DFT results

We ran r²SCAN+rVV10 on the tetragonal Sc3RuCl4(130) surface (space group I4/m) and found that its specific surface energy is 0.2 J/m^2.
When hexagonal MgB2 is calculated with r²SCAN+rVV10, the atomic volume is 10 Å3/atom. In experiments on MgB2 (P6/mmm), the volume is 9.68 Å³/atom (diffraction).
We ran DFT (r2SCAN) on tetragonal NaY3Sc4Si3Te (space group P4/nmm) (remark: the magnetic order is undecided) and found that its largest atomic magnetic moment is 0.36 μB, its magnetization is 0.04 T, its magnitude of the spin polarization at the Fermi level is 19 % and its min(E_non-FM) − E_FM is -1 meV per magnetic atom.
We ran DFT (r2SCAN) on CsBa11Th4Au24Zn8 (space group P6mm) and found that its net spin moment is 0.0 Bohr magnetons per atom.